First-principles data

Formula & Symmetry & Case & experiment & Functional & Result \\
\hline
TiW & Cmmm & - & - & AM05 & computed band gap 0.0 eV \\
SnWS$_{2}$Se$_{2}$ & Pm & pressurized to 4 GPa & - & HSE06 & computed band gap 0.0 eV \\
Cs$_{2}$MgClI$_{3}$ & Immm & - & - & HSE06 & computed lowest direct bandgap 4.192 eV \\
HfZrSi$_{2}$C$_{4}$ & P3m1 & (0001) in-plane biaxial strain of +4.5% & - & MS2 & 50th-percentile optical transition energy 4.513 eV; strain energy 49.24 meV atom⁻¹; average in-plane stress (σ$_{xx}$ + σ$_{yy}$)/2 (tensile > 0) 12.61 GPa \\
BaLa$_{2}$PdO$_{5}$ & P4/mbm & - & - & PBEsol & computed lowest direct bandgap 2.426 eV \\
sulphur & Cmcm & pressurized to 1.5 GPa & - & TASK & electron band mass 0.36 m₀ \\
EuCu$_{4}$P$_{3}$ & P4/mmm & - & volume = 15.31 Å³/atom (293 K, diffraction) & SevenNet-0 (machine-learned potential) & average volume per atom 15 Å^3/atom \\
W$_{2}$Pd$_{2}$AgAu & Imma & - & - & OFR2 & electronic DOS in a window of about ±0.4 eV centered on the Fermi energy 0.466 states/eV per atom \\